* HfO₂ (space group P3₁21, no. 152): LDA volume 23.8 Å³ per atom; vs experiment: HfO2 (P21/c): volume 11.53 Å³/atom (diffraction)